Simulation summary

| Compound | Symmetry | System | Functional | Remark | Result | experiment |
|---|---|---|---|---|---|---|
| Sc4Rh2CuZn | R-3m | - | HSE | - | DOS near E_F (about ±0.4 eV) 0.503 states/eV per atom | - |
| Li3NbO4 | I-43m | Pb substituting for Li, 1 in 12 | GGA-PBEsol | - | net spin magnetization integrated over the cell 0.969 Bohr magnetons; largest on-site spin moment 0.237 Bohr magnetons | - |
| ScIrGa2 | - | (110) film, about 8 Å thick (on the ordered crystal's own axes), with Y for the outermost Sc | HSE | - | calculated E_g 0.00 eV | - |
| BaRhCu2 | R-3m, #166 | - | GGA-PBEsol | - | formation enthalpy -0.05 eV per atom | - |
| α-FeSi2 | - | Os_Fe center, 1 in 8 | HSE | - | substitution energy E_sub -0.50 eV | - |
| SrZnSb2 | P4/nmm, #129 | K_Sr center, 1 in 8 | r²SCAN | - | DOS near E_F (about ±0.4 eV) 0.188 states/eV per atom | - |
| Ir6Al2B(1 1 1) surface | Fm-3m, #225 | 9.1 Å film | r²SCAN | - | DOS near E_F (about ±0.2 eV) 0.830 states/eV per atom | - |
| antifluorite Li2O | - | Sc_Li center, 1 in 32 | MACE-MPA-0 (machine-learned potential) | - | substitution energy E_sub -0.29 eV | - |
| Ag2Al(1 0 0) surface | P4/nmm, #129 | 4.3 Å film | r²SCAN | - | E_surf 1.06 J/m2 | - |
| Ti5Te4(1 0 1) surface | I4/m, #87 | 13.8 Å film | LDA | - | DOS near E_F (about ±0.2 eV) 1.010 states/eV per atom | - |
| Mn5Ir | P-62m, #189 | - | HSE | - | DOS near E_F (about ±0.2 eV) 0.793 states/eV per atom | - |
| LuH3 | P-3c1, #165 | Zr_Lu center, 1 in 6 | GGA-PBEsol | - | substitution energy E_sub 0.63 eV | - |
| Cu2ZnSnS4 | I-42m, #121 | - | LDA | - | calculated HOMO-LUMO gap 0.000 eV | - |
| FrNa2SbS4 | I-42m | Si substituting for Sb, 1 in 4 | HSE | - | calculated largest energy gap near the Fermi level 2.643 eV; calculated HOMO-LUMO gap 0.000 eV; net spin magnetization integrated over the cell 1 Bohr magnetons; largest on-site spin moment 0.157 Bohr magnetons | - |
| AgCrTiS4 | P2/m, #10 | - | r²SCAN | - | lattice constant a 5.980 angstrom; unit-cell edge length b 3.487 angstrom; c-axis lattice parameter 12.71 angstrom | - |
| In2GaAl3P6 | Pm | neutral Al vacancy (site 1 of 3), 24-atom cell | mBEEF | doubtful: the moment doesn't fit the electron count, so bands are partly filled on this k-mesh | net spin magnetization integrated over the cell 1.219 Bohr magnetons; largest on-site spin moment 0.330 Bohr magnetons | - |
| W3GaAl3Ge2 | C2, #5 | In_Al center (next to 3 Ga, 2 Ge and 5 W), 1 in 9 | N12 | - | DOS near E_F (about ±0.4 eV) 0.354 states/eV per atom | - |
| TaZn3(0001) surface | P6_3/mmc, #194 | 11.1 Å film | GGA-PBEsol | - | DOS near E_F (about ±0.2 eV) 0.652 states/eV per atom | - |
| Hf4O | Fdd2, #43 | - | r²SCAN | - | formation enthalpy -1.17 eV per atom | - |
| triclinic CuWO4 | - | - | r²SCAN+D3(BJ) | not the ground state | largest on-site spin moment 0.705 Bohr magnetons | ordered moment = 0.67 μB (for Cu) |
| Pb3Se2S | Cmcm, #63 | - | r²SCAN | - | V/N 28.9 Å^3/atom | - |
| Zr4Ag3 | I4/mmm | - | EAM (force field) | without LO-TO splitting | highest-frequency Γ mode without LO–TO splitting 194 cm⁻¹ | - |
| MnSi2 | - | (001) surface slab, about 15 Å thick, with Sn for the outermost Si | HSEsol | doubtful | work function φ 4.81 eV | - |
| Li6Ce2BiAs3 | Cm, #8 | - | GGA-PBEsol | - | crystal density 5.497 g/cc; mean nearest-neighbour (NN) spacing 2.656 angstrom; lattice constant a 15.89 angstrom; unit-cell edge length b 4.336 angstrom; c-axis lattice parameter 7.520 angstrom; cell angle beta (conventional cell) 118.2 deg | - |